Computed values

We ran LDA on W2F5 (#15) and found that its theoretical energy band gap is 0.00 eV.
When ZnCdHfGeO6 (#146) (+0.75% biaxial strain parallel to (0001)) is calculated with PBEsol, the theoretical energy band gap is 2.19 eV.
We ran r2SCAN on Sc3InN4 (#221) and found that its theoretical energy band gap is 0.84 eV.
When CdSnSSe (#123) is calculated with r2SCAN, the theoretical energy band gap is 0.00 eV.
When Ge2SbAsSe5 (P3m1) is calculated with HSE06@PBE, the theoretical energy band gap is 0.40 eV.
When K3NaCu4Mo4N8 (I-4m2) (at 6 GPa) is calculated with r2SCAN, the theoretical energy band gap is 0.00 eV.
When HfTiO4 (#113) is calculated with PBEsol, the theoretical energy band gap is 2.37 eV. In the lab, HfTiO4 (orthorhombic, Pbcn) shows an optical gap of 3.42 eV (film, annealed, indirect allowed transition, XPS Hf:Ti 0.38:0.62, optical absorption).
We ran HSE06@PBE on MgTa2O6 (P42/mnm) (+3.6% uniaxial strain along [001]) and found that its theoretical energy band gap is 4.80 eV. In the lab, MgTa2O6 (P42/mnm) shows an optical gap of 4.28 eV (at an unstated temperature, from the absorption edge in transmission, on a single crystal).
We ran PBEsol on Pb3SnHf2O9 (P4/mmm) and found that its theoretical energy band gap is 2.41 eV.
We ran PBE0@PBE on a sheet of InTe (-1% biaxial strain in its plane) and found that its theoretical energy band gap is 2.80 eV.
When MoVS4 (#187) (+3% biaxial strain parallel to (0001)) is calculated with rev-vdW-DF2, the theoretical energy band gap is 0.00 eV.
When Ba3Zr2SnO9 (#123) is calculated with HSE06, the theoretical energy band gap is 3.75 eV.
When In2AlAsSb2 (P3m1) (+3% biaxial strain in the (0001) plane) is calculated with HSE06, the theoretical energy band gap is 0.21 eV.
We ran HSE06@PBE on tetragonal BiOBr (#129) ((001) plane strained biaxially by +2.4%, remaining dimensions unchanged) and found that its theoretical energy band gap is 2.91 eV. In experiments on unstrained BiOBr (P4/nmm), the band gap is 2.6 eV (approximate value).
We ran r2SCAN on Cr3Se4 (#12) (in the unit cell of Ni3Se4) and found that its theoretical energy band gap is 0.00 eV.
We ran PBE0 on 3R-WS2 and found that its theoretical energy band gap is 2.15 eV. Experiment gives it an optical gap of 2.07 eV (3R).